DFT results

1. tetragonal Mn₂Sb, ε_[001] = +1.5%, uniaxial: PBE calculated energy gap 0.00 eV
2. LaAgTa₂O₇ in I4̄m2: optB88-vdW directional harmonic mean hole mass ⟨1/m_h*⟩⁻¹ 4.016 m₀
3. PtPd₃CuAl₃ in P4mm: PET-OMat-S (machine-learned potential) elastic stiffness constant C11 157.1 GPa, elastic stiffness constant C12 160.3 GPa, elastic stiffness constant C13 145.0 GPa, elastic stiffness constant C33 192.0 GPa, elastic stiffness constant C44 71.51 GPa
4. LaNbO₄ in Cmmm: RPBE electron effective mass m* 0.82 m₀
5. CdHgSTe in Pmm2: r2SCAN (remark: doubtful: the gap is so narrow that the bands may be inverted) directional harmonic mean hole mass ⟨1/m_h*⟩⁻¹ 0.077 m₀
6. Pd5CoSn2 in Pmm2, at 2.5 GPa: PBE magnetic moment per atom 0.21 μB per atom
7. AgAl5S8 in F-43m, at 6 GPa: PBE directional harmonic mean hole mass ⟨1/m_h*⟩⁻¹ 0.947 m₀
8. Ga2SbBi in R3m: PBEsol total density of states (TDOS) at E_F 0.037 states/eV per atom
9. Mn3HgSTe3 in P3m1: PET-OMat-S (machine-learned potential) volume 30.6 Å3/atom
10. ordered W₀.₅Mo₀.₅Te₂ in P2₁/m, under +4.5% shear between [100] and [010]: PBE+D3(BJ) calculated energy gap 0.00 eV
11. InBr in Cmcm, ε_[100] = +1%, uniaxial: rev-vdW-DF2 longest In–neighbour distance in the first coordination sphere 3.874 Å, average strain perpendicular to the loading direction -0.392 %
12. SrRuO₃ in Imma, under +3% shear between [010] and [100]: PBEsol mean nearest-neighbor separation 2.074 Å, smallest first-neighbour distance of strontium 2.458 Å, longest Sr–neighbour distance in the first coordination sphere 2.672 Å
13. RbTlPtI6 in F-43m: HSE06@PBE calculated energy gap 0.83 eV
14. CuAu-ordered In₀.₅Ga₀.₅Sb in P4̄m2: SevenNet-l3i5 (machine-learned potential) volume 33.1 Å3/atom
15. CaZnCl₄, sheet, lattice parameters set to CaCdCl₄ values: r2SCAN+D3(BJ) ionisation energy 8.17 eV
16. LuNbSe₄, sheet: PBE work function 5.68 eV
17. CsCuSnN₂ in P4̄m2: PET-OMat-S (machine-learned potential) volume 21.1 Å3/atom
18. Nb₅CN₄ in R3̄m, at 10 gigapascals: PBEsol average DOS within approximately ±0.2 eV of the Fermi level 0.419 states/eV per atom
19. NaLiTa₂O₆ in R3: AM05 electron effective mass m* 2.41 m₀
20. Ga2Al3P2As3 in Imm2: GFN1-xTB (tight binding) volume 22.2 Å3/atom
21. double perovskite Ba2FeMoO6 in Fm-3m, -0.75% uniaxial strain along [111]: PBEsol magnetic moment per atom 0.40 μB per atom; vs lab value: unstrained Ba2FeMoO6 (Fm-3m): saturation moment per atom 0.37 μB (polycrystal, 8 K, SQUID magnetometry)
22. Mg₂Cd₃S₄Te in I4̄m2: PBEsol (remark: doubtful) one-third of the trace of the high-frequency dielectric tensor 5.973, directionally averaged long-wavelength refractive index 2.444
23. PbCdPF in P4/nmm: r2SCAN+rVV10+SOC elastic stiffness constant C44 -29.99 GPa
24. ZnTe in P6₂22: CHGNet 0.3.0+D3(BJ) (machine-learned potential) volume 25.5 Å3/atom; vs lab value: ZnTe (F-43m): volume 28.22 Å³/atom (diffraction)
25. ZrS₂, sheet, uniaxially strained by +1.5% along a shortest lattice vector: GFN1-xTB (tight binding) (remark: without LO-TO splitting) maximum zone-center phonon frequency (no LO-TO splitting) 279 cm⁻¹
26. KF in Fm-3m, at 7.5 GPa: PBE (remark: doubtful) directional harmonic mean hole mass ⟨1/m_h*⟩⁻¹ 2.313 m₀
27. RuTa3O8 in R-3: AM05 (remark: doubtful: it includes the strain energy of another functional's geometry) ΔE_f -2.10 eV atom⁻¹
28. RuSi in P6₃/mmc, input structure: wurtzite (B4): SCAN ΔE_f 0.01 eV atom⁻¹; vs lab value: RuSi (phase not stated): formation enthalpy -84.5 kJ/mol (298 K)
29. SnHfSi₂O₈ in Imm2: PBEsol directional harmonic mean hole mass ⟨1/m_h*⟩⁻¹ 1.573 m₀
30. LiScF₄ in R3̄m, at 1.5 gigapascals: PBE length of lattice vector a 3.701 Å, cell parameter along the c axis 17.02 Å, ρ 3.156 g/cm³, mean nearest-neighbor separation 2.111 Å, smallest first-neighbour distance of lithium 2.299 Å, longest Li–neighbour distance in the first coordination sphere 2.313 Å
31. Sr₂CaCr₂O₇ in Cmcm: PBE+U volume 12.4 Å3/atom
32. Ca₃SiSe in P3m1: HSE06 calculated energy gap 1.47 eV